## Au6Ag5Cu (Immm)
PET-OMAD-S (machine-learned potential) results
remark: without LO-TO splitting
highest zone-center phonon: 166 cm-1

## (10-10) Y3NiGa3Si2 surface (P-62m), 5.9 Å film
MS-B86bl results
density of states within about 0.2 eV of the Fermi level: 0.315 states/eV per atom

## (010) ordered PbS0.2Se0.4Te0.4 surface (Immm), 9.3 Å film
HSE06 results
electron affinity: 3.65 eV

## Pd2AuSn (P4/mmm)
r²SCAN results
lattice constant a: 4.040 Å
lattice constant c: 8.318 Å

## (10-10) BaCuO2 surface (P3121), 16.3 Å film
OFR2 results
remark: doubtful: it includes the strain energy of another functional's geometry
surface energy: 0.72 J/m2

## MoRh3Al2 (P4/mmm)
PET-OMat-S (machine-learned potential) results
shear modulus (Hill average): 120.8 GPa
Young's modulus (Hill average): 304.9 GPa
elastic constant C11: 386.2 GPa
elastic constant C12: 99.51 GPa
elastic constant C13: 160.9 GPa
elastic constant C33: 312.0 GPa

## Ba5Ta4O15 (P-3m1), P(O) (site 1 of 3), 1 in 15
r2SCAN+D3(BJ) results
remark: doubtful
theoretical widest gap near the Fermi level: 1.083 eV
experiment: undoped Ba5Ta4O15 (P-3m1): band gap = 4.5 eV (powder, diffuse reflectance)

## Sc2HfPd3Ge3 (Amm2)
rev-vdW-DF2 results
remark: doubtful: it includes the strain energy of another functional's geometry
formation energy: -0.85 eV/atom